Relaxed structures from a DFT study of Ag on Bi's site in SrBi2Ta2O9 (Cmc21)

They can include metastable forms and reference structures, such as a clean host or a free molecule. Learned potentials proposed many of the starting structures, and made any amorphous part.

A periodic cell (AgBi35O162Sr18Ta36, charge +2), relaxed in r2SCAN:
252
Lattice="12.5713 8.3291 0 12.5713 -8.3291 0 0 0 -16.6749" pbc="T T T"
Ag 5.596 1.186 -16.486
Bi 7.658 4.56 -16.376
Bi 7.614 -1.366 -16.264
Bi 17.571 -1.259 -16.311
Bi 20.067 1.508 -16.344
Bi 17.59 4.276 -16.289
O 10.403 -2.714 -15.509
O 14.62 -2.706 -15.504
O 2.089 0.033 -15.524
O 23.03 0.065 -15.498
O 10.474 2.847 -15.523
O 14.691 2.828 -15.512
O 10.837 -5.539 -15.372
O 14.411 -5.516 -15.387
O 10.873 0.033 -15.393
O 14.265 0.031 -15.392
O 10.916 5.587 -15.397
O 14.25 5.584 -15.412
O 6.337 -2.798 -15.076
O 18.828 -2.771 -15.104
O 6.226 -0.132 -15.105
O 18.858 0.029 -15.109
O 4.75 2.315 -15.067
O 18.817 2.785 -15.091
O 8.631 4.574 -14.157
O 12.641 -7.189 -14.083
O 12.544 -1.653 -14.066
O 16.523 -1.073 -14.117
O 8.611 -1.007 -14.083
O 4.105 1.52 -14.069
O 12.58 3.909 -14.065
O 16.52 4.517 -14.132
Ta 14.574 -6.98 -14.032
Sr 12.583 -4.169 -14.008
Ta 10.492 -1.393 -13.998
Ta 14.668 -1.384 -14.007
Sr 12.567 1.389 -14
Ta 22.958 1.395 -14.004
O 21.135 1.679 -14.032
Ta 10.47 4.166 -14.015
Ta 14.662 4.157 -14.015
Sr 12.573 6.91 -13.978
Bi 7.499 -4.348 -13.518
Bi 5.006 -1.598 -13.523
Bi 20.108 -1.536 -13.506
Bi 17.607 1.205 -13.532
Bi 7.589 1.12 -13.413
Bi 17.518 -4.19 -13.303
O 10.439 2.685 -12.756
O 10.455 -2.877 -12.731
O 14.692 -2.867 -12.741
O 2.208 -0.085 -12.745
O 23.081 -0.088 -12.745
O 14.675 2.688 -12.727
O 10.879 -5.63 -12.624
O 14.36 -5.629 -12.626
O 10.869 -0.069 -12.617
O 14.26 -0.061 -12.615
O 10.873 5.484 -12.617
O 14.297 5.496 -12.625
O 6.292 2.712 -12.414
O 6.299 -2.89 -12.31
O 18.82 -2.805 -12.282
O 6.257 -0.13 -12.307
O 18.873 -0.078 -12.311
O 18.802 2.682 -12.315
O 21.198 -1.749 -11.357
O 8.608 1.005 -11.44
O 8.612 -4.558 -11.31
O 16.541 -4.456 -11.309
O 12.597 -3.952 -11.332
O 3.964 -1.788 -11.298
O 16.517 1.006 -11.301
O 12.529 1.623 -11.301
O 12.594 7.177 -11.327
Sr 12.569 -6.963 -11.189
Ta 10.448 -4.2 -11.234
Ta 14.626 -4.173 -11.211
Sr 12.556 -1.409 -11.199
Ta 10.497 1.377 -11.231
Ta 14.68 1.361 -11.227
Sr 12.582 4.152 -11.218
Ta 10.484 6.919 -11.235
Ta 14.688 6.912 -11.22
Bi 7.519 -1.284 -10.707
Bi 17.59 -1.208 -10.701
Bi 5.047 1.535 -10.721
Bi 20.093 1.549 -10.733
Bi 7.582 4.344 -10.675
Bi 17.584 4.311 -10.73
O 10.474 -2.723 -9.96
O 14.655 -2.699 -9.952
O 2.109 0.071 -9.963
O 23.049 0.067 -9.961
O 14.659 2.841 -9.957
O 10.409 2.85 -9.971
O 10.886 -5.511 -9.845
O 14.287 -5.504 -9.838
O 10.816 0.047 -9.84
O 14.248 0.048 -9.838
O 10.879 5.602 -9.848
O 14.271 5.591 -9.837
O 6.32 2.862 -9.565
O 6.286 -2.711 -9.53
O 18.843 -2.686 -9.527
O 6.262 0.074 -9.546
O 18.87 0.085 -9.521
O 18.826 2.852 -9.535
O 3.957 1.749 -8.584
O 21.192 1.758 -8.552
O 8.619 4.554 -8.582
O 12.583 -7.188 -8.522
Ta 10.468 -6.937 -8.451
O 12.551 -1.629 -8.52
O 8.599 -1.056 -8.543
O 16.503 -1.015 -8.54
O 12.544 3.906 -8.532
O 16.513 4.516 -8.531
Sr 12.56 -4.166 -8.41
Ta 10.455 -1.397 -8.443
Ta 14.651 -1.381 -8.437
Ta 2.102 1.384 -8.443
Sr 12.557 1.38 -8.419
Ta 10.481 4.168 -8.448
Ta 14.667 4.163 -8.447
Sr 12.57 6.946 -8.427
Bi 7.535 -4.36 -7.957
Bi 17.602 -4.345 -7.97
Bi 5.014 -1.577 -7.936
Bi 20.105 -1.551 -7.94
Bi 7.54 1.185 -7.937
Bi 17.578 1.211 -7.95
O 10.44 -2.871 -7.172
O 14.662 -2.863 -7.174
O 2.129 -0.093 -7.18
O 23.032 -0.084 -7.177
O 10.433 2.689 -7.187
O 14.66 2.685 -7.176
O 10.869 -5.618 -7.062
O 14.274 -5.618 -7.059
O 10.846 -0.064 -7.062
O 14.251 -0.061 -7.053
O 10.854 5.49 -7.061
O 14.254 5.485 -7.062
O 6.285 -2.899 -6.755
O 18.828 -2.876 -6.767
O 6.266 -0.118 -6.754
O 18.846 -0.104 -6.753
O 6.305 2.682 -6.786
O 18.822 2.674 -6.757
O 8.609 -4.594 -5.772
O 16.512 -4.557 -5.768
O 3.94 -1.792 -5.765
O 21.188 -1.761 -5.764
O 8.599 1.002 -5.766
O 16.507 0.99 -5.773
Ta 10.457 -4.196 -5.664
Ta 14.662 -4.192 -5.663
O 12.55 -3.935 -5.735
Ta 10.456 1.366 -5.669
Ta 14.661 1.368 -5.666
O 12.555 1.621 -5.732
Ta 10.466 6.919 -5.67
Ta 14.66 6.913 -5.669
O 12.566 7.171 -5.75
Sr 12.561 -6.961 -5.648
Sr 12.547 -1.41 -5.645
Sr 12.56 4.143 -5.647
Bi 7.537 -1.229 -5.161
Bi 17.586 -1.243 -5.208
Bi 5.025 1.57 -5.175
Bi 20.098 1.557 -5.184
Bi 7.543 4.31 -5.201
Bi 17.595 4.312 -5.205
O 10.399 -2.72 -4.392
O 14.671 -2.712 -4.396
O 2.086 0.063 -4.394
O 23.033 0.06 -4.385
O 10.442 2.847 -4.403
O 14.707 2.851 -4.396
O 10.857 -5.52 -4.274
O 14.238 -5.513 -4.279
O 10.829 0.047 -4.282
O 14.257 0.048 -4.279
O 10.87 5.592 -4.282
O 14.258 5.591 -4.283
O 6.284 -2.711 -3.986
O 18.87 -2.664 -4.032
O 18.854 0.05 -3.97
O 6.272 0.087 -3.964
O 6.341 2.838 -4.005
O 18.823 2.846 -3.984
O 12.517 -1.622 -3.006
O 8.6 -0.984 -2.98
O 3.929 1.786 -3.05
O 21.171 1.757 -2.987
O 12.575 3.899 -2.963
O 8.614 4.537 -2.995
O 12.555 -7.192 -2.914
Ta 14.667 -6.939 -2.89
Sr 12.554 -4.163 -2.86
Ta 10.457 -1.39 -2.887
Ta 14.645 -1.382 -2.898
O 16.501 -1.048 -2.949
Sr 12.543 1.376 -2.866
Ta 23.024 1.386 -2.886
Ta 10.457 4.165 -2.893
Ta 14.648 4.162 -2.888
O 16.504 4.601 -2.938
Sr 12.566 6.943 -2.887
Bi 20.081 -1.528 -2.531
Bi 7.543 1.226 -2.478
Bi 7.537 -4.383 -2.404
Bi 17.539 -4.353 -2.362
Bi 4.99 -1.667 -2.415
Bi 17.558 1.17 -2.395
O 10.441 -2.869 -1.605
O 14.513 -2.83 -1.618
O 2.118 -0.097 -1.622
O 22.954 -0.096 -1.605
O 10.446 2.683 -1.619
O 14.705 2.692 -1.614
O 10.84 -5.623 -1.494
O 14.296 -5.604 -1.494
O 10.855 -0.068 -1.494
O 14.239 -0.057 -1.513
O 10.865 5.485 -1.501
O 14.227 5.496 -1.504
O 18.896 -2.864 -1.267
O 6.308 -2.884 -1.192
O 6.336 -0.113 -1.177
O 18.871 -0.106 -1.211
O 6.17 2.593 -1.228
O 18.821 2.653 -1.201
O 16.523 -4.223 -0.359
O 8.599 -4.583 -0.2
O 3.947 -1.838 -0.214
O 16.505 0.942 -0.225
O 8.609 0.977 -0.162
O 12.583 1.611 -0.18
O 12.531 7.193 -0.199
Sr 12.577 -6.933 -0.119
Ta 10.454 -4.197 -0.104
Ta 14.696 -4.166 -0.123
O 12.53 -3.99 -0.124
O 21.208 -1.886 -0.103
Sr 12.565 -1.43 -0.098
Ta 10.438 1.351 -0.107
Ta 14.648 1.353 -0.117
Sr 12.568 4.119 -0.094
Ta 10.534 6.926 -0.107
Ta 14.694 6.899 -0.125

A periodic cell (AgBi35O162Sr18Ta36, charge +4), relaxed in r2SCAN:
252
Lattice="12.5713 8.3291 0 12.5713 -8.3291 0 0 0 -16.6749" pbc="T T T"
O 6.799 2.959 -16.606
Bi 7.437 -1.148 -16.308
Bi 20.088 1.593 -16.302
Bi 17.62 4.357 -16.294
Bi 17.463 -1.01 -16.248
Bi 7.592 4.94 -16.199
Ag 4.937 1.377 -16.15
O 10.502 -2.709 -15.49
O 14.831 -2.732 -15.509
O 2.07 0.052 -15.51
O 23.127 0.105 -15.482
O 10.496 2.83 -15.529
O 14.628 2.861 -15.485
O 10.917 -5.495 -15.381
O 14.254 -5.505 -15.38
O 10.904 0.045 -15.397
O 14.27 0.047 -15.402
O 10.883 5.616 -15.404
O 14.242 5.601 -15.391
O 6.109 0.122 -15.088
O 18.839 0.181 -15.074
O 18.853 2.921 -15.082
O 6.288 -2.662 -15.048
O 18.723 -2.591 -14.976
O 4.012 1.778 -14.367
O 8.574 4.498 -14.343
O 12.614 -1.639 -14.077
O 8.609 -0.971 -14.121
O 16.511 -0.898 -14.115
O 21.192 1.759 -14.11
O 16.526 4.521 -14.078
O 12.658 -7.154 -13.994
Ta 10.447 -6.895 -13.991
Sr 12.593 -4.148 -13.981
Ta 10.462 -1.36 -14.012
Ta 14.668 -1.371 -13.998
Ta 2.101 1.391 -14.016
Sr 12.582 1.393 -13.986
O 12.503 3.938 -14.037
Ta 10.524 4.16 -14.022
Ta 14.694 4.196 -13.998
Sr 12.573 6.97 -13.953
Bi 7.506 -4.266 -13.505
Bi 4.987 -1.538 -13.457
Bi 17.577 1.319 -13.483
Bi 7.614 1.197 -13.366
Bi 17.491 -4.202 -13.251
Bi 20.055 -1.402 -13.35
O 10.359 2.713 -12.753
O 10.475 -2.827 -12.713
O 14.769 -2.844 -12.735
O 2.217 -0.083 -12.737
O 23.033 -0.044 -12.725
O 14.645 2.716 -12.727
O 10.873 -5.576 -12.607
O 14.468 -5.609 -12.615
O 10.875 -0.045 -12.628
O 14.279 -0.043 -12.597
O 10.742 5.508 -12.626
O 14.269 5.509 -12.615
O 6.298 2.725 -12.402
O 6.285 -2.847 -12.282
O 6.28 -0.108 -12.303
O 18.829 0.003 -12.269
O 18.842 2.742 -12.293
O 18.784 -2.772 -12.224
O 8.608 1.011 -11.399
O 8.614 -4.488 -11.259
O 16.577 -4.425 -11.283
O 12.647 -3.931 -11.344
O 3.951 -1.777 -11.271
O 21.151 -1.658 -11.283
O 16.516 1.086 -11.278
O 12.511 1.659 -11.325
O 12.559 7.176 -11.341
Sr 12.588 -6.933 -11.203
Ta 10.445 -4.163 -11.218
Ta 14.643 -4.135 -11.183
Ta 2.104 -1.393 -11.211
Sr 12.554 -1.382 -11.197
Ta 23.034 -1.371 -11.211
Ta 10.502 1.395 -11.213
Ta 14.671 1.39 -11.215
Sr 12.561 4.19 -11.191
Bi 7.528 -1.256 -10.683
Bi 20.105 1.589 -10.692
Bi 17.59 4.334 -10.709
Bi 17.558 -1.182 -10.623
Bi 5.036 1.553 -10.636
Bi 7.559 4.383 -10.614
O 2.076 0.093 -9.961
O 10.417 2.871 -9.958
O 10.527 -2.693 -9.94
O 14.689 -2.659 -9.94
O 23.058 0.1 -9.941
O 14.624 2.874 -9.945
O 10.904 -5.479 -9.837
O 14.311 -5.479 -9.825
O 10.832 0.07 -9.828
O 14.244 0.081 -9.828
O 10.846 5.625 -9.84
O 14.255 5.62 -9.823
O 6.291 -2.693 -9.502
O 18.817 -2.653 -9.463
O 6.269 0.091 -9.516
O 18.876 0.122 -9.492
O 6.321 2.886 -9.512
O 18.834 2.884 -9.501
O 3.964 1.73 -8.569
O 8.606 4.561 -8.55
O 12.585 -7.156 -8.499
O 12.576 -1.602 -8.493
O 8.615 -1.035 -8.52
O 16.506 -0.962 -8.52
O 21.204 1.807 -8.542
O 12.53 3.944 -8.508
O 16.508 4.544 -8.511
Ta 10.48 -6.905 -8.435
Ta 14.667 -6.928 -8.428
Sr 12.57 -4.139 -8.396
Ta 10.468 -1.37 -8.422
Ta 14.647 -1.348 -8.412
Sr 12.564 1.414 -8.396
Ta 10.475 4.186 -8.424
Ta 14.66 4.188 -8.433
Sr 12.556 6.966 -8.41
Bi 7.548 -4.315 -7.947
Bi 17.609 -4.316 -7.889
Bi 5.002 -1.558 -7.933
Bi 20.097 -1.525 -7.896
Bi 7.549 1.217 -7.889
Bi 17.594 1.262 -7.929
O 10.45 -2.845 -7.154
O 14.696 -2.838 -7.161
O 2.126 -0.077 -7.17
O 23.022 -0.054 -7.157
O 10.437 2.703 -7.164
O 14.655 2.713 -7.156
O 14.296 -5.593 -7.056
O 14.245 5.512 -7.052
O 10.873 -5.585 -7.045
O 10.87 -0.041 -7.043
O 14.268 -0.029 -7.032
O 10.838 5.521 -7.046
O 6.297 -2.849 -6.724
O 18.823 -2.845 -6.714
O 6.271 -0.116 -6.737
O 18.862 -0.051 -6.73
O 6.296 2.676 -6.715
O 18.842 2.722 -6.736
O 3.943 -1.797 -5.76
O 16.524 -4.563 -5.715
O 8.621 -4.544 -5.724
O 12.574 -3.906 -5.729
O 21.178 -1.758 -5.693
O 8.612 0.998 -5.742
O 16.523 1.036 -5.729
O 12.562 1.636 -5.696
Ta 14.664 6.931 -5.661
O 12.571 7.2 -5.714
Sr 12.565 -6.941 -5.645
Ta 10.474 -4.165 -5.648
Ta 14.668 -4.171 -5.648
Sr 12.578 -1.384 -5.617
Ta 23.03 -1.386 -5.647
Ta 10.463 1.38 -5.646
Ta 14.667 1.389 -5.64
Sr 12.561 4.166 -5.636
Bi 7.492 -1.262 -5.225
Bi 17.556 -1.173 -5.184
Bi 20.123 1.61 -5.185
Bi 17.574 4.336 -5.187
Bi 5.01 1.595 -5.118
Bi 7.521 4.363 -5.095
O 10.456 -2.691 -4.366
O 14.71 -2.699 -4.378
O 2.154 0.082 -4.386
O 23.013 0.089 -4.368
O 10.445 2.864 -4.383
O 14.698 2.873 -4.371
O 10.884 -5.493 -4.262
O 14.243 -5.504 -4.284
O 10.852 0.047 -4.253
O 14.283 0.055 -4.26
O 10.885 5.611 -4.272
O 14.268 5.61 -4.27
O 6.274 -2.704 -3.968
O 18.87 0.105 -3.962
O 18.83 2.87 -3.958
O 18.798 -2.633 -3.947
O 6.264 0.03 -3.947
O 6.259 2.882 -3.879
O 16.537 -0.954 -2.996
O 21.189 1.815 -2.963
O 3.921 1.894 -2.98
O 8.621 4.601 -3.005
O 12.576 -7.205 -2.949
Ta 10.458 -6.903 -2.88
Ta 14.637 -6.927 -2.88
Sr 12.578 -4.15 -2.859
O 12.608 -1.646 -2.923
Ta 10.498 -1.376 -2.86
Ta 14.706 -1.378 -2.866
Sr 12.585 1.405 -2.871
O 12.578 3.944 -2.919
Ta 10.45 4.19 -2.882
Ta 14.661 4.193 -2.877
O 16.516 4.629 -2.943
Sr 12.574 6.946 -2.896
O 8.624 -1.009 -2.828
Bi 20.033 -1.429 -2.526
Bi 17.483 -4.384 -2.352
Bi 7.525 -4.292 -2.423
Bi 4.971 -1.573 -2.429
Bi 7.63 1.063 -2.432
Bi 17.589 1.288 -2.423
O 10.518 -2.854 -1.584
O 14.863 -2.892 -1.602
O 2.141 -0.078 -1.606
O 22.982 -0.051 -1.591
O 10.445 2.702 -1.616
O 14.721 2.713 -1.604
O 10.898 -5.592 -1.479
O 14.215 -5.604 -1.519
O 14.311 -0.064 -1.475
O 10.945 -0.048 -1.504
O 10.827 5.519 -1.479
O 14.262 5.52 -1.482
O 6.582 2.868 -1.297
O 6.311 -2.762 -1.194
O 18.892 -2.791 -1.167
O 18.85 -0.01 -1.216
O 18.822 2.772 -1.186
O 6.081 0.157 -1.105
O 16.523 -5.012 -0.274
O 8.669 0.89 -0.281
O 8.635 -4.515 -0.177
O 12.676 -3.913 -0.162
O 3.972 -1.765 -0.172
O 12.596 1.633 -0.203
O 12.555 7.202 -0.211
Sr 12.59 -6.92 -0.078
Ta 10.466 -4.178 -0.098
Ta 14.697 -4.226 -0.098
O 21.191 -1.655 -0.056
Ta 2.15 -1.407 -0.107
Sr 12.591 -1.407 -0.081
O 16.528 1.048 -0.136
Ta 10.481 1.362 -0.122
Ta 14.64 1.396 -0.101
Sr 12.571 4.147 -0.108
Ta 10.607 6.978 -0.103

A periodic cell (AgBi35O162Sr18Ta36, charge -1, atomic moments summing to 0.9 μB), relaxed in r2SCAN:
252
Lattice="12.5713 8.3291 0 12.5713 -8.3291 0 0 0 -16.6749" pbc="T T T"
Ag 5.708 1.459 -16.432
Bi 7.574 -1.264 -16.279
Bi 17.617 -1.225 -16.325
Bi 20.133 1.558 -16.296
Bi 17.604 4.316 -16.309
Bi 7.567 4.36 -16.303
O 10.471 -2.694 -15.529
O 14.692 -2.696 -15.52
O 2.142 0.068 -15.491
O 23.041 0.078 -15.522
O 10.456 2.857 -15.521
O 14.686 2.853 -15.523
O 10.876 -5.497 -15.399
O 14.36 -5.5 -15.387
O 10.886 0.053 -15.4
O 14.273 0.052 -15.403
O 10.902 5.609 -15.405
O 14.273 5.607 -15.402
O 6.316 -2.725 -15.111
O 18.854 -2.669 -15.134
O 18.878 0.093 -15.118
O 18.853 2.853 -15.107
O 6.281 -0.027 -15.025
O 6.435 2.893 -15.004
O 12.573 -7.166 -14.089
O 12.582 -1.639 -14.085
O 8.638 -1.051 -14.12
O 16.529 -0.994 -14.113
O 21.211 1.77 -14.118
O 12.58 3.915 -14.085
O 16.529 4.53 -14.133
O 8.652 4.593 -14.113
Ta 10.499 -6.928 -14.008
Sr 12.596 -4.17 -13.997
Ta 10.493 -1.38 -14.011
Ta 14.686 -1.379 -14.014
Ta 2.181 1.413 -14.002
Sr 12.578 1.397 -13.992
Ta 10.491 4.185 -14.013
Ta 14.682 4.181 -14.014
Sr 12.595 6.974 -13.986
O 3.982 1.775 -13.847
Bi 17.603 -4.437 -13.59
Bi 5.057 -1.536 -13.556
Bi 7.552 -4.346 -13.526
Bi 20.112 -1.578 -13.528
Bi 7.543 1.215 -13.522
Bi 17.609 1.208 -13.538
O 10.474 -2.86 -12.742
O 14.696 -2.855 -12.739
O 2.094 -0.085 -12.733
O 23.042 -0.082 -12.739
O 10.455 2.7 -12.742
O 14.693 2.695 -12.746
O 10.877 -5.605 -12.616
O 14.241 -5.6 -12.617
O 10.879 -0.053 -12.622
O 14.272 -0.056 -12.624
O 10.897 5.499 -12.619
O 14.283 5.495 -12.619
O 6.316 -2.858 -12.339
O 18.843 -2.883 -12.341
O 6.268 -0.088 -12.307
O 18.874 -0.091 -12.332
O 6.327 2.678 -12.3
O 18.847 2.686 -12.332
O 16.52 -4.574 -11.316
O 8.63 -4.55 -11.328
O 12.571 -3.915 -11.29
O 3.957 -1.773 -11.309
O 21.204 -1.777 -11.336
O 8.632 0.998 -11.313
O 16.525 1.001 -11.336
O 12.577 1.635 -11.308
O 12.576 7.179 -11.289
Sr 12.582 -6.955 -11.22
Ta 10.482 -4.176 -11.231
Ta 14.683 -4.188 -11.239
Ta 2.113 -1.396 -11.233
Sr 12.582 -1.401 -11.21
Ta 10.477 1.379 -11.232
Ta 14.68 1.376 -11.237
Sr 12.582 4.157 -11.205
Ta 10.479 6.927 -11.232
Bi 17.61 -1.224 -10.768
Bi 5.026 1.561 -10.769
Bi 20.114 1.566 -10.751
Bi 7.53 4.333 -10.777
Bi 17.608 4.356 -10.763
Bi 7.548 -1.21 -10.747
O 10.456 -2.695 -9.961
O 14.693 -2.7 -9.963
O 2.123 0.075 -9.954
O 23.029 0.076 -9.961
O 10.465 2.854 -9.96
O 14.693 2.854 -9.964
O 10.882 -5.501 -9.84
O 14.267 -5.502 -9.838
O 10.887 0.054 -9.842
O 14.273 0.053 -9.844
O 10.879 5.603 -9.839
O 14.27 5.602 -9.841
O 6.309 -2.685 -9.552
O 18.846 -2.689 -9.561
O 18.876 0.086 -9.559
O 6.302 2.866 -9.558
O 18.844 2.869 -9.555
O 6.277 0.09 -9.545
O 16.528 -1.003 -8.555
O 21.2 1.775 -8.553
O 16.528 4.552 -8.557
O 12.575 -7.189 -8.523
Ta 10.479 -6.927 -8.455
Ta 14.677 -6.924 -8.454
O 12.579 -1.634 -8.524
Ta 10.478 -1.372 -8.455
Ta 14.681 -1.376 -8.459
O 8.631 -1.002 -8.549
O 3.951 1.778 -8.541
O 12.579 3.919 -8.521
Ta 10.472 4.181 -8.453
Ta 14.68 4.182 -8.457
O 8.628 4.553 -8.542
Sr 12.579 -4.152 -8.434
Sr 12.581 1.401 -8.431
Sr 12.579 6.951 -8.434
Bi 7.545 -4.346 -7.975
Bi 17.607 -4.342 -7.99
Bi 5.039 -1.561 -7.975
Bi 20.118 -1.571 -7.979
Bi 7.543 1.217 -7.981
Bi 17.608 1.204 -7.976
O 10.463 -2.855 -7.184
O 14.695 -2.856 -7.185
O 2.122 -0.076 -7.178
O 23.036 -0.078 -7.184
O 10.459 2.697 -7.183
O 14.694 2.697 -7.187
O 10.883 -5.607 -7.062
O 14.268 -5.606 -7.06
O 10.884 -0.053 -7.062
O 14.277 -0.055 -7.064
O 10.886 5.499 -7.061
O 14.278 5.499 -7.062
O 6.306 -2.871 -6.776
O 18.846 -2.87 -6.783
O 6.282 -0.094 -6.777
O 18.88 -0.095 -6.776
O 6.306 2.689 -6.795
O 18.849 2.682 -6.775
O 8.632 -4.553 -5.775
O 16.526 -4.554 -5.781
O 3.955 -1.776 -5.775
O 21.205 -1.762 -5.785
O 8.629 1.001 -5.77
O 16.529 1.006 -5.777
Ta 10.481 -4.176 -5.676
Ta 14.679 -4.176 -5.675
O 12.579 -3.917 -5.748
Ta 2.108 -1.397 -5.675
Sr 12.58 -1.395 -5.656
Ta 10.476 1.379 -5.677
Ta 14.681 1.38 -5.677
O 12.578 1.636 -5.749
Sr 12.581 4.156 -5.654
Ta 10.48 6.931 -5.676
O 12.582 7.188 -5.749
Sr 12.581 -6.949 -5.649
Bi 7.543 -1.221 -5.2
Bi 17.613 -1.214 -5.191
Bi 5.036 1.578 -5.204
Bi 20.12 1.569 -5.192
Bi 7.55 4.34 -5.202
Bi 17.605 4.345 -5.187
O 10.461 -2.697 -4.409
O 14.696 -2.695 -4.407
O 2.123 0.075 -4.397
O 23.041 0.081 -4.405
O 10.462 2.856 -4.404
O 14.696 2.858 -4.405
O 10.888 -5.496 -4.283
O 14.274 -5.496 -4.282
O 10.88 0.058 -4.285
O 14.272 0.058 -4.287
O 10.888 5.609 -4.285
O 14.272 5.607 -4.285
O 6.301 -2.68 -3.994
O 18.869 -2.668 -4.011
O 6.279 0.093 -4.002
O 18.876 0.099 -3.995
O 6.333 2.853 -4.03
O 18.853 2.874 -3.994
O 12.587 -7.179 -2.966
O 12.571 -1.625 -2.987
O 8.631 -1.008 -3.012
O 16.525 -1.004 -2.991
O 3.96 1.785 -3.03
O 21.209 1.778 -2.998
O 12.578 3.918 -2.971
O 8.635 4.562 -3.006
O 16.526 4.556 -2.992
Ta 10.487 -6.925 -2.895
Sr 12.588 -4.151 -2.863
Ta 10.482 -1.374 -2.899
Ta 14.674 -1.372 -2.897
Ta 2.122 1.407 -2.891
Sr 12.575 1.4 -2.875
Ta 10.48 4.182 -2.895
Ta 14.674 4.186 -2.891
Sr 12.585 6.96 -2.871
Bi 7.561 1.219 -2.483
Bi 7.555 -4.341 -2.406
Bi 17.59 -4.327 -2.38
Bi 5.024 -1.569 -2.392
Bi 20.126 -1.555 -2.423
Bi 17.609 1.217 -2.407
O 10.472 -2.856 -1.631
O 14.642 -2.84 -1.628
O 2.135 -0.076 -1.621
O 23.043 -0.081 -1.631
O 10.454 2.697 -1.627
O 14.688 2.702 -1.627
O 10.889 -5.61 -1.503
O 14.297 -5.601 -1.499
O 10.88 -0.056 -1.505
O 14.268 -0.049 -1.51
O 10.891 5.499 -1.505
O 14.271 5.504 -1.506
O 6.383 2.759 -1.302
O 6.31 -2.868 -1.211
O 18.85 -2.832 -1.22
O 6.296 -0.093 -1.231
O 18.886 -0.082 -1.219
O 18.856 2.686 -1.214
O 16.559 -4.397 -0.299
O 8.638 -4.544 -0.223
O 12.58 -3.94 -0.174
O 3.951 -1.816 -0.23
O 21.214 -1.762 -0.22
O 8.627 0.991 -0.202
O 16.522 1.018 -0.229
O 12.574 1.636 -0.191
O 12.591 7.2 -0.191
Sr 12.603 -6.934 -0.074
Ta 10.494 -4.177 -0.116
Ta 14.728 -4.177 -0.118
Ta 2.118 -1.384 -0.105
Sr 12.587 -1.411 -0.097
Ta 10.468 1.375 -0.115
Ta 14.673 1.376 -0.118
Sr 12.584 4.157 -0.095
Ta 10.491 6.935 -0.116
